Simulation summary

Calculations on WNbN2Br2 in #187 with PBE (remark: doubtful: it includes the strain energy of another functional's geometry) yield a ΔEf of 0.21 eV/atom.
Calculations on WPCl in P-6m2 with PET-MAD-S 1.6 (machine-learned potential) (remark: doubtful: it includes the strain energy of another functional's geometry) yield a ΔEf of 0.00 eV/atom.
With MACE-MPA-0 (machine-learned potential), we obtain for GeTiO3 in #38 a ΔEf of -2.30 eV/atom.
With PBE, we obtain for zinc blende indium(III) antimonide in #216 a ΔEf of -0.12 eV/atom. Measurements on InSb (F-43m) find a formation enthalpy of -30.5 kJ/mol, or -0.158 eV/atom.
Calculations on RuTiSr2O6 in #127 with PBE yield a ΔEf of -2.50 eV/atom.
With r2SCAN, we obtain for MnMoB2 in #109 (remark: doubtful: it includes the strain energy of another functional's geometry) a ΔEf of -0.47 eV/atom.
With SCAN, we obtain for iridium ditelluride in #58 (remark: doubtful: it includes the strain energy of another functional's geometry) a ΔEf of -0.29 eV/atom.
Calculations on AlGaPt10P2 in #47 with SevenNet-0 (machine-learned potential) yield a ΔEf of -0.55 eV/atom.
Calculations on lithium indate in #141 with TPSS yield a ΔEf of -1.78 eV/atom.
Calculations on Al3P2As in #164 with r²SCAN+D3(BJ) (remark: doubtful: it includes the strain energy of another functional's geometry) yield a ΔEf of -0.36 eV/atom.
Calculations on Pd3Co4Fe7 in #123 with PBE yield a ΔEf of -0.04 eV/atom.
With PBEsol, we obtain for Ga2AlAsSb2 in P3m1 a ΔEf of -0.17 eV/atom.
With PET-OMat-S (machine-learned potential), we obtain for MnFePtNi9 in P4mm a ΔEf of -0.09 eV/atom.
With PBEsol, we obtain for In5SbAs4 in #160 a ΔEf of -0.16 eV/atom.
With LDA, we obtain for MoHf2SnS8 in #156 (remark: doubtful: it includes the strain energy of another functional's geometry) a ΔEf of -1.12 eV/atom.
Calculations on Ga2Sn2Te5 in #164 with r²SCAN+SOC (remark: doubtful: it includes the strain energy of another functional's geometry) yield a ΔEf of -0.19 eV/atom.